When HfSi2C3 (P3m1) is calculated with DFT (PBE), the theoretical energy band gap is 0.58 eV.
When 4H-Au (P63/mmc) is calculated with AM05, the theoretical energy band gap is 0.00 eV. As measured, Au (phase not stated) has a band gap of 0 eV (a metal, no gap).
When In3AlNSb3 (Pmm2) (+1% biaxial strain in the (001) plane, other dimensions held) is calculated with DFT (PBE), the theoretical energy band gap is 0.00 eV.
We ran r2SCAN+rVV10 on NbMo3S7Se (Pm) ((001) in-plane biaxial strain of -1.5%) and found that its theoretical energy band gap is 0.00 eV.
We ran r2SCAN meta-GGA on ordered W0.5Mo0.5 (Cmmm) ((001) in-plane biaxial strain of +1%) and found that its theoretical energy band gap is 0.00 eV.
When ordered In0.5Ga0.5As (P3m1) is calculated with HSE06+D3(BJ), the theoretical energy band gap is 0.45 eV. In the lab, In0.5Ga0.5As (alloy) shows a band gap of 0.8 eV (polycrystal, 100 K, direct, n = 5e16 to 2.5e18 cm-3, photoconductivity).
We ran DFT-LDA on epsilon-InSe (P-6m2) ((0001) in-plane biaxial strain of -2%) and found that its theoretical energy band gap is 0.48 eV. When unstrained InSe (P-6m2) is measured, the band gap is 1.31 eV (4 K, near-band-edge photoluminescence peak).
When thortveitite-type Y2Si2O7 (+1% [001] uniaxial strain) is calculated with WC, the theoretical energy band gap is 4.79 eV.
We ran DFT-LDA on NaSn3 (Pm-3m) and found that its theoretical energy band gap is 0.00 eV.
We ran DFT-LDA on an ultrathin sheet of MoSSe (-1% equibiaxial in-plane strain) and found that its theoretical energy band gap is 1.58 eV.
We ran DFT (PBEsol) on MoTiC2 (P3m1) and found that its theoretical energy band gap is 0.00 eV.
We ran DFT (PBEsol) on Ti2NbVSi4 (Pmmm) ((001) in-plane biaxial strain of +1.5%) and found that its theoretical energy band gap is 0.00 eV.